{"compound": "SiGe", "space_group": "P63mc", "system": "+1% biaxial strain in the (10-10) plane, other dimensions held", "lab value": "Si0.5Ge0.5 (diamond-type random alloy, Fd-3m): highest zone-centre phonon 490 cm⁻¹ (film, 300 K, Raman scattering)", "method": "HSE06", "remark": "without LO-TO splitting", "maximum zone-center phonon frequency (no LO-TO splitting) [cm^-1]": 415}
{"compound": "L12 MnNi3", "space_group": "Pm-3m", "system": "-0.8% biaxial strain parallel to (001)", "method": "MEAM (force field)", "remark": "without LO-TO splitting", "maximum zone-center phonon frequency (no LO-TO splitting) [cm^-1]": 325}
{"compound": "GaAl2PN2", "space_group": "P3m1", "method": "PBEsol", "remark": "without LO-TO splitting", "maximum zone-center phonon frequency (no LO-TO splitting) [cm^-1]": 699}
{"compound": "Ga2AlAs3", "space_group": "C222", "method": "PET-MAD-S 1.6+D3(BJ) (machine-learned potential)", "remark": "without LO-TO splitting", "maximum zone-center phonon frequency (no LO-TO splitting) [cm^-1]": 368}
{"compound": "La4AlGa3", "space_group": "Cm", "system": "-1% biaxial strain in the (001) plane", "method": "CHGNet 0.3.0 (machine-learned potential)", "remark": "doubtful: it relaxed to a cell whose proportions differ from the given one's by over 8%; without LO-TO splitting", "maximum zone-center phonon frequency (no LO-TO splitting) [cm^-1]": 186}
{"compound": "Fr2Na3Cl5", "space_group": "C2/m", "method": "HSE06", "remark": "without LO-TO splitting", "maximum zone-center phonon frequency (no LO-TO splitting) [cm^-1]": 188}
{"compound": "AcSCl", "space_group": "F-43m", "system": "(111) in-plane biaxial strain of +1%, no out-of-plane cell relaxation", "method": "BEEF-vdW", "remark": "without LO-TO splitting", "maximum zone-center phonon frequency (no LO-TO splitting) [cm^-1]": 208}
{"compound": "CdRuNiPb", "space_group": "F-43m", "method": "SevenNet-0 (machine-learned potential)", "remark": "without LO-TO splitting", "maximum zone-center phonon frequency (no LO-TO splitting) [cm^-1]": 135}